Crystal; Symmetry; Case; expt.; Method; Remark; Result
tetragonal SrMg5; P4/mmm; neutral magnesium-site vacancy (V_Mg) (site 2 of 3), periodic cell with 54 atoms; -; MS-PBEl; -; density of states N(E) averaged over approximately E_F ± 0.4 eV 0.497 states/eV per atom
Nb2Se3; -; ultrathin sheet; -; r2SCAN+D3(BJ)-ATM; -; density of states N(E) averaged over approximately E_F ± 0.4 eV 0.384 states/eV per atom
tetragonal LaPdAuSn2; P4/nmm; -; -; r2SCAN+SOC; -; density of states N(E) averaged over approximately E_F ± 0.4 eV 0.401 states/eV per atom
monoclinic Zr6C5; C2/m; -; -; HSE06; -; density of states N(E) averaged over approximately E_F ± 0.4 eV 0.205 states/eV per atom
orthorhombic InBPAs; Pmm2; -; -; PBEsol; -; density of states N(E) averaged over approximately E_F ± 0.4 eV 0.139 states/eV per atom
orthorhombic Ta3MoW4B4; Amm2; -; -; HSE06; -; density of states N(E) averaged over approximately E_F ± 0.4 eV 0.316 states/eV per atom
La2Cu4AlSn3; C222; In substituting for Sn (4-fold site), 1 in 9; -; r2SCAN+SOC; -; density of states N(E) averaged over approximately E_F ± 0.4 eV 0.384 states/eV per atom
orthorhombic Ti6InBi; Amm2; -; -; HSE06; -; density of states N(E) averaged over approximately E_F ± 0.4 eV 0.854 states/eV per atom
pyrochlore Y2V2O7; -; -; -; optB88-vdW; -; "density of states N(E) averaged over approximately E_F ± 0.4 eV 0.476 states/eV per atom; spin polarization ratio near the Fermi energy 98.79 %; max. atomic spin moment m_s 1.005 μB"
hexagonal Sc2ZrS3; P63/mmc; hafnium substitutional on zirconium (Hf_Zr), on 1 of 6 sublattice sites; -; HSE06; doubtful: the cells may differ in a second way, such as a distortion that only some of them made, so their differences needn't come from the stated change; density of states N(E) averaged over approximately E_F ± 0.4 eV 0.270 states/eV per atom
monoclinic HfTaVSi6; P2; -; -; HISS; -; density of states N(E) averaged over approximately E_F ± 0.4 eV 0.202 states/eV per atom
monoclinic PtSTe; Pm; -; -; HSE06+D3(BJ); doubtful: it relaxed to a cell whose proportions differ from the given one's by over 8%; density of states N(E) averaged over approximately E_F ± 0.4 eV 0.241 states/eV per atom
monoclinic Ti; C2/m; scandium at a substitutional site (Sc_Ti) (site 1 of 2), on 1 of 36 sublattice sites; -; LDA (VWN); -; density of states N(E) averaged over approximately E_F ± 0.4 eV 1.529 states/eV per atom
rhombohedral SrPd2Bi; R-3m; magnesium substitutional on bismuth (Mg_Bi), on 1 of 8 sublattice sites; -; rev-vdW-DF2; doubtful; density of states N(E) averaged over approximately E_F ± 0.4 eV 0.463 states/eV per atom
NbRh; P4/mmm; Ta substituting for Rh, 1 in 16; -; r2SCAN; -; density of states N(E) averaged over approximately E_F ± 0.4 eV 0.755 states/eV per atom
In5AsSb4; C2/m; neutral Sb vacancy (site 1 of 2), 30-atom cell; -; SOGGA; -; density of states N(E) averaged over approximately E_F ± 0.4 eV 0.507 states/eV per atom
orthorhombic Pt8In2P; Cmmm; germanium substitutional on indium (Ge_In), on 1 of 6 sublattice sites; -; r2SCAN; -; density of states N(E) averaged over approximately E_F ± 0.4 eV 0.385 states/eV per atom
Heusler NbCo2Al; Fm-3m; -; ordered moment = 0.67 μB (for Co); optPBE-vdW; -; "density of states N(E) averaged over approximately E_F ± 0.4 eV 0.505 states/eV per atom; spin polarization ratio near the Fermi energy 17.80 %; max. atomic spin moment m_s 0.991 μB"
Nb4MoCN4; P3m1; -; -; LDA; -; density of states N(E) averaged over approximately E_F ± 0.4 eV 0.199 states/eV per atom
tetragonal Nb2Ni9Cu; P4/mmm; gold substitutional on copper (Au_Cu), on 1 of 4 sublattice sites; -; r2SCAN+rVV10; -; density of states N(E) averaged over approximately E_F ± 0.4 eV 0.610 states/eV per atom
NbAuAl; P-6m2; Ga substituting for Al, 1 in 12; -; HSE06; -; density of states N(E) averaged over approximately E_F ± 0.4 eV 0.445 states/eV per atom
monoclinic ordered Sr0.75Ca0.25Al2; Cm; zirconium substitutional on strontium (Zr_Sr) (next to 12 Al, 1 Ca and 3 Sr), on 1 of 9 sublattice sites; -; PBEsol; -; density of states N(E) averaged over approximately E_F ± 0.4 eV 0.508 states/eV per atom
hexagonal YZnGa; P63mc; copper substitutional on zinc (Cu_Zn), on 1 of 8 sublattice sites; -; r2SCAN; -; density of states N(E) averaged over approximately E_F ± 0.4 eV 0.269 states/eV per atom
monoclinic Zr4NbCN4; Cm; neutral zirconium-site vacancy (V_Zr) (site 1 of 4), periodic cell with 30 atoms; -; r2SCAN+SOC; -; density of states N(E) averaged over approximately E_F ± 0.4 eV 0.255 states/eV per atom